Computed values

With DFT-r2SCAN, we obtain for Co<sub>4</sub>ZrB<sub>4</sub> (P4<sub>2</sub>/n) (spin polarisation off) a volume of 9.1 Å³/atom.
Calculations on the (001) surface of W<sub>2</sub>TiSc (P4/nmm) with DFT-r2SCAN yield a surface energy of 1.05 J/m2.
Calculations on BiSb<sub>3</sub>S<sub>6</sub> (P2<sub>1</sub>/m) with r2SCAN+rVV10 yield a density of 5.14 g/cm³, an energy above competing phases of 2 meV/atom and a cohesive energy of 3.29 eV/atom.
With DFT-HSE06, we obtain for K2H(NH2) (Pnna) a formation energy of -0.28 eV/atom.
With r2SCAN+rVV10, we obtain for MoCd<sub>8</sub>Hg<sub>2</sub>LiS<sub>12</sub> (P1) a shear modulus of 13 GPa and a Young's modulus of 37 GPa.
With DFT-r2SCAN, we obtain for Sc2CoGa (Fm-3m) (no spin) a volume of 16.8 Å³/atom.
Calculations on AlBeMgCuS<sub>4</sub> (I-4) with DFT-r2SCAN yield an electrons' distance to the next band at their edge of 0.56 eV, a holes' least distance to the next band, among the states near their edge of 0.01 eV, a hole mass in the lightest direction of 3.40 mₑ, a hole mass in the heaviest direction of 5.08 mₑ, a distance from the holes' edge to the other spin's of 0.00 eV and a holes' distance to the next band at their edge of 0.04 eV.
Calculations on Pb<sub>2</sub>Zr<sub>7</sub>Sc<sub>4</sub>B<sub>20</sub> (P-6m2) with DFT-r2SCAN yield a formation energy of -0.93 eV/atom.
Calculations on Zn<sub>2</sub>Nd<sub>3</sub>Cl<sub>2</sub> (I4/mmm) with r2SCAN+rVV10 yield a formation energy of -1.19 eV/atom.
Calculations on InZr<sub>3</sub>N (Cmcm) with r2SCAN+rVV10 yield a formation energy of -1.10 eV/atom.
Calculations on Ti<sub>8</sub>C<sub>2</sub>N<sub>3</sub> (C2/m) with DFT-r2SCAN yield a density of 4.84 g/cm³, an energy above competing phases of 30 meV/atom, a cohesive energy of 6.48 eV/atom and a states at Fermi level of 0.51 per eV per atom.
Calculations on WTa<sub>2</sub>SiTe<sub>6</sub> (Pnma) with r2SCAN+rVV10 yield a volume of 25.7 Å³/atom.
Calculations on CrSnAsO6 (P42nm) with r2SCAN+U yield a largest atomic moment of 2.43 μB, a magnetisation of 0.00 T and a lead of parallel spins over the best other order of -1 meV per magnetic atom.
With DFT-HSE06, we obtain for ReTa<sub>2</sub>RhBi<sub>12</sub>O<sub>28</sub> (P1) a calculated least direct gap of 2.36 eV, a calculated band gap with spin-orbit coupling of 2.19 eV, a density of 9.06 g/cm³ and an energy above competing phases of 31 meV/atom.
With DFT-r2SCAN, we obtain for Mo<sub>3</sub>W<sub>4</sub>Ta<sub>2</sub> (I4mm) a net magnetic moment of 0.00 μB/atom.
With DFT-HSE06, we obtain for luzonite-type Ga<sub>3</sub>InN<sub>4</sub> a calculated least direct gap of 2.16 eV, a calculated band gap with spin-orbit coupling of 2.15 eV, a density of 6.40 g/cm³ and an energy above competing phases of 74 meV/atom. Experiment gives Ga3InN4 (alloy, P63mc) a band gap of 2.55 eV (film, 105 nm, 295 K, optical transmission).
With DFT-r2SCAN, we obtain for FePt (iron platinum) (P4/nmm) a net magnetic moment of 1.73 μB/atom. Experiment gives FePt (P4/mmm) a saturation moment per atom of 1.7 μB (magnetization).
Calculations on Ti<sub>5</sub>Si<sub>3</sub>B (P6<sub>3</sub>/mcm) with DFT-r2SCAN yield a volume of 13.9 Å³/atom.
With r2SCAN+U, we obtain for CsRb3Mg2V2F12 (P63/mmc) a density of 4.05 g/cm³ and an energy above competing phases of 45 meV/atom.
Calculations on HfCaNa<sub>2</sub>Te<sub>4</sub> (P2/m) with DFT-r2SCAN yield a density of 5.26 g/cm³, an energy above competing phases of 29 meV/atom and a cohesive energy of 3.74 eV/atom.
With DFT-r2SCAN, we obtain for Zn<sub>2</sub>EuBa<sub>2</sub> (I4/mmm) a formation energy of -0.18 eV/atom.
Calculations on V<sub>2</sub>Sr<sub>2</sub>BaO<sub>8</sub> (R-3m) with DFT-r2SCAN yield a formation energy of -3.13 eV/atom.
Calculations on the (100) surface of HgPt<sub>4</sub>La (F-43m) with DFT-r2SCAN yield a surface energy of 1.41 J/m2.
With DFT-r2SCAN, we obtain for AlCoFe<sub>3</sub>Si<sub>3</sub> (R3) a density of 6.26 g/cm³, an energy above competing phases of 39 meV/atom, a cohesive energy of 4.85 eV/atom and a states at Fermi level of 0.27 per eV per atom.
Calculations on the (111) surface of NiPtAl2 (Fm-3m) (no spin) with r2SCAN+rVV10 yield a work function of 4.48 eV.
Calculations on OsTi<sub>7</sub>Al<sub>16</sub>O<sub>40</sub> (Pmm2) with DFT-HSE06 yield a calculated band gap of 2.04 eV.
With DFT-HSE06, we obtain for CdCa<sub>4</sub>O<sub>5</sub> (C2/m) a complexity factor of the electrons in HSE06 of 1, an electron mass in HSE06, in the lightest direction of 0.43 mₑ, an electron mass in HSE06, in the heaviest direction of 0.47 mₑ, a least vertical distance from the electrons' band to the next, near its edge, in HSE06 of 2.17 eV, an assured complexity factor of the electrons in HSE06 of 1 and an assured density-of-states mass of the electrons in HSE06 of 0.43 mₑ.
With DFT-r2SCAN, we obtain for OsIr3Al5 (I4mm) a formation energy of -0.86 eV/atom.
With DFT-r2SCAN, we obtain for Al<sub>7</sub>Ta<sub>4</sub>Zr<sub>2</sub> (R-3m) (remark: the magnetic order is undecided) a net magnetic moment of 0.04 μB/atom.
With r2SCAN+U, we obtain for V<sub>3</sub>Pb<sub>5</sub>O<sub>12</sub>F (P-1) (spin polarisation off) a formation energy of -2.06 eV/atom.
Calculations on LuAg4Sc3S8 (P3m1) with DFT-r2SCAN yield a net magnetic moment of 0.00 μB/atom.
Calculations on PdAlGe<sub>2</sub>Ir<sub>2</sub>Te<sub>3</sub> (P2<sub>1</sub>/c) with r2SCAN+rVV10 yield a formation energy of -0.42 eV/atom.